Simulation summary

MoW$_{5}$NbTa in R3m (+1.6% biaxial strain in the (0001) plane, other dimensions held) was studied in DFT-r2SCAN, where its calculated bandgap equals 0.0 eV.
Within HSE06@PBE, spinel Ga$_{2}$ZnO$_{4}$ in Fd-3m (+1.2% uniaxial strain along [111]) is found to have a calculated bandgap of 4.2 eV.
Mo3ReS5Se3 in Pm (-1.5% biaxial strain in the (001) plane) was studied in r²SCAN+rVV10 (remark: doubtful: the cell may not be fully relaxed), where its electronic DOS in a window of about ±0.4 eV centered on the Fermi energy equals 0.252 states/eV per atom.
Within optB88-vdW, AlV$_{4}$Te$_{8}$ in F-43m (on the lattice of Nb4AlTe8) (remark: doubtful) is found to have an electronic DOS in a window of about ±0.4 eV centered on the Fermi energy of 0.432 states/eV per atom and a spin polarization near the Fermi level of 80.34 %.
Within DFT-PBEsol, AlGaNP in Cm (-3% biaxial strain in the (010) plane) is found to have an a of 12.42 Å, a b of 3.564 Å, a c of 5.858 Å, a density of 4.088 g/cm3, an average nearest-neighbor distance of 2.031 Å and a shortest center-to-vertex distance in the Ga coordination polyhedron of 1.964 Å.
FeCrO$_{3}$ in R3c was studied in DFT-PBE, where its highest spin magnetic moment among all atomic sites equals 3.629 μ_B.
Sc$_{3}$C$_{2}$Cl in P-3m1 was studied in DFT-PBEsol, where its K$_{0}$ equals 109 GPa.
NbTiSi$_{2}$ in Pmmm was studied in DFT-PBE, where its volume equals 15 A^3/atom.
ZrHf in P-6m2 was studied in DFT-PBE, where its volume equals 23 A^3/atom.
Within PET-OMat-S (machine-learned potential), AlBP$_{2}$ in P3m1 is found to have a volume of 16 A^3/atom.
Within r²SCAN+rVV10, RhRu$_{5}$ in P-3m1 (+1.2% biaxial strain in the (0001) plane) is found to have a calculated bandgap of 0.0 eV.
Within DFT-PBEsol, Lu$_{2}$O$_{3}$ in P-3m1 is found to have a calculated lowest direct band-gap energy E$_{dir}$ of 4.147 eV. As measured, Lu2O3 (Ia-3) has a band gap of 5.79 eV (optical spectra).
Within DFT-r2SCAN, GaInNAs in I2$_{1}$2$_{1}$2$_{1}$ is found to have an E$_{form}$ of -0.1 eV/atom.
WNbS$_{4}$ in P-6m2 was studied in r²SCAN+rVV10 (remark: without LO-TO splitting), where its ω$_{max}$(Γ) equals 421 cm-1.
Hf2NbN3 in P-3m1 (+4.5% uniaxial strain along [0001]) was studied in r²SCAN+rVV10, where its electronic DOS in a window of about ±0.2 eV centered on the Fermi energy equals 0.320 states/eV per atom.
GeSi$_{3}$O$_{8}$ in P-4m2 (at 6 GPa) was studied in DFT-PBE, where its volume equals 17 A^3/atom.